Q: What does r2SCAN give for Ra3PbO5 in P4/ncc?
A: The magnetic moment is 0.00 μB/atom.

Q: What does r²SCAN+U give for LaMn2AsF4 in I-4m2?
A: The calculated band gap is 1.11 eV.

Task: estimate the PBE result for Ta3Ni5 in P4/mmm.
Answer: calculated band gap 0.00 eV

Q: What does PBE give for V3Re5 in Cmmm?
A: The bulk modulus is 305 GPa.

Task: estimate the a Pourbaix diagram (r²SCAN, with tabulated energies of ions and oxides) result for Pt5Cu4Sb in P-1.
Answer: share of its atoms other than O and H that dissolve or leave as gas at pH 1 and 0.8 V 40 %, volume of the solids with oxygen that it turns into at pH 1 and 0.8 V, over its own 0.3 and driving force to decompose in water at pH 1 and 0.8 V 0.47 eV per atom

Task: estimate the r²SCANh result for Sr2BiFeO6 in P21/c.
Answer: magnetic moment 0.00 μB/atom

Task: estimate the r2SCAN result for KCuZnS2 in I-4m2.
Answer: volume 20.0 Å³/atom

Q: What does r2SCAN give for TmPtGe2 in Immm?
A: The formation energy is -0.90 eV/atom.

Q: What does r2SCAN give for ScVB4 in Cmmm?
A: The magnetic moment is 0.00 μB/atom.

Q: What does r²SCAN+U give for K13Fe4O17 in I-4?
A: The formation energy is -1.41 eV/atom.

Task: estimate the r²SCAN+rVV10 result for KNi2GeP in Pnma.
Answer: magnetic moment 0.00 μB/atom

Q: What does r2SCAN give for Gd4NH4 in P-3m1?
A: The largest atomic moment is 6.99 μB, the magnetisation is 0.00 T, the size of the spin polarisation at Fermi level is 0.0 % and the lead of parallel spins over the best other order is -56 meV per magnetic atom.

Q: What does HSEsol give for MgCuP in Pnma?
A: The formation energy is -0.55 eV/atom.

Q: What does r2SCAN give for BaFeAs2 in Imm2?
A: The formation energy is -0.76 eV/atom.

Task: estimate the r2SCAN result for Cs2Ni3Sn7 in P6/mmm.
Answer: density 5.68 g/cm³, energy above competing phases 68 meV/atom, cohesive energy 3.37 eV/atom and states at Fermi level 0.72 per eV per atom

Task: estimate the r²SCAN+rVV10 result for Cs3LuCl6 in I4/m.
Answer: magnetic moment 0.00 μB/atom

Task: estimate the PBE result for CeZr4N5 in R-3m.
Answer: formation energy -1.70 eV/atom

Q: What does r2SCAN give for LiYTe2 in Fd-3m?
A: The density is 5.02 g/cm³, the energy above competing phases is -29 meV/atom and the cohesive energy is 4.10 eV/atom.

Q: What does r²SCAN+U give for Mn2RhGeO6 in R3?
A: The states at Fermi level is 0.278 per eV per atom.

Task: estimate the HSE06 result for Tm4BeS7 in P63.
Answer: formation energy -2.05 eV/atom

Task: estimate the r2SCAN result for Cs3Li2In3Br12 in P-4m2.
Answer: calculated least direct gap 2.22 eV

Task: estimate the r2SCAN result for SrAlSbTe4 in P21/c.
Answer: density 5.04 g/cm³, energy above competing phases 29 meV/atom and cohesive energy 3.25 eV/atom

Task: estimate the r²SCANh result for CsLuO2 in I-42d.
Answer: magnetic moment 0.00 μB/atom

Task: estimate the DD-RSH-CAM with spin-orbit coupling result for Tl2SCl6 in Fm-3m.
Answer: calculated excess of the least direct gap over the band gap by DD-RSH-CAM 0.29 eV